At the EAM (force field) level, Fe2CoNi in P4mm, no. 99 (uniaxial strain ε = +0.75% along [100]) shows a mean atomic volume of 11.4 A^3/atom.

At the DFT-PBE level, LaCuOS in P4/nmm, no. 129 (under biaxial strain of +1.5% in the (110) plane) shows a mean atomic volume of 17.4 A^3/atom. Measurements on unstrained LaCuOS (P4/nmm) find a volume of 17.00 Å³/atom (diffraction).

According to optB86b-vdW, MnFePt6 in P4/mmm, no. 123 has a mean atomic volume of 14.8 A^3/atom.

According to SevenNet-0 (machine-learned potential), GeSi2N4 in P2_1/m, no. 11 (uniaxial strain ε = +0.5% along [001]) has a mean atomic volume of 11.3 A^3/atom.

According to DFT-PBE, Ni3Sn4 in C2/m (+1% uniaxial strain along [010]) has a mean atomic volume of 18.4 A^3/atom. In experiments on unstrained Ni3Sn4 (C2/m), the volume is 17.86 Å³/atom (diffraction).

At the DFT-PBEsol level, Hf2ZrTiO8 in Cm, no. 8 shows a mean atomic volume of 13.3 A^3/atom.

According to PET-MAD-S 1.6 (machine-learned potential), K2ZrWS6 in P4/mmm, no. 123 has a mean atomic volume of 23.3 A^3/atom.

At the DFT (r2SCAN) level, TaNbO4 in P2_1/c, no. 14 (under biaxial strain of -0.5% in the (010) plane) shows a mean atomic volume of 11.7 A^3/atom.

At the PET-OMAD-S (machine-learned potential) level, KYAg10 in P6/mmm, no. 191 shows a mean atomic volume of 20.2 A^3/atom.

At the PET-OMAD-S (machine-learned potential) level, RbKBrI in P4/mmm, no. 123 (under biaxial strain of +3.6% in the (001) plane) shows a mean atomic volume of 44.6 A^3/atom.

At the rSCAN level, WMo2Si6 in C222, no. 21 (under biaxial strain of +2% in the (010) plane) shows a mean atomic volume of 13.7 A^3/atom.

At the DFT-PBEsol level, Sc3Si2N3O4 in I-4m2, no. 119 (pressure: 10 GPa) shows a mean atomic volume of 9.0 A^3/atom.

At the GFN1-xTB (tight binding) level, CuPt-ordered InGaP2 in R3m, no. 160 (under biaxial strain of +0.75% in the (0001) plane) shows a mean atomic volume of 24.4 A^3/atom.

At the DFT-PBEsol level, ZrAgGe in I4/mmm, no. 139 (uniaxial strain ε = +0.5% along [110]) shows a mean atomic volume of 18.0 A^3/atom.

At the DFT-PBE level, La6Co12PdZn4 in Im-3m, no. 229 shows a mean atomic volume of 17.3 A^3/atom.

According to DFT-PBE, TaSi2 in I4/mmm, no. 139 has a mean atomic volume of 14.7 A^3/atom. Experimentally, TaSi2 (P6422) has a volume of 14.47 Å³/atom (diffraction).

According to DFT-PBE, chalcopyrite CuGaSe2 has a mean atomic volume of 22.6 A^3/atom. Experimentally, it has a volume of 21.76 Å³/atom (293 K, diffraction).

At the DFT-PBEsol level, CdZnMo2O8 in P2, no. 3 (under biaxial strain of -0.8% in the (100) plane) shows a mean atomic volume of 11.5 A^3/atom.

At the MACE-MPA-0 (machine-learned potential) level, GeSb2Te4 in I-4m2, no. 119 shows a mean atomic volume of 32.1 A^3/atom.

At the PET-OMAD-S (machine-learned potential) level, zinc-blende AlP (under biaxial strain of +1.5% in the (001) plane) shows a mean atomic volume of 20.7 A^3/atom.

According to PW91, ZrSiO4 in Cmmm, no. 65 has a mean atomic volume of 10.5 A^3/atom. Experimentally, ZrSiO4 (I41/amd) has a volume of 10.88 Å³/atom (diffraction).

According to DFT-PBE, PbTi2NbO6 in P4/mmm, no. 123 has a mean atomic volume of 11.9 A^3/atom.

At the DFT-PBEsol level, VMoN2 in P-3m1, no. 164 (under biaxial strain of +1.5% in the (0001) plane) shows a mean atomic volume of 9.3 A^3/atom.

At the PET-OMAD-S (machine-learned potential) level, Bi3Sb in R3m, no. 160 (under biaxial strain of +1.5% in the (0001) plane) shows a mean atomic volume of 33.7 A^3/atom.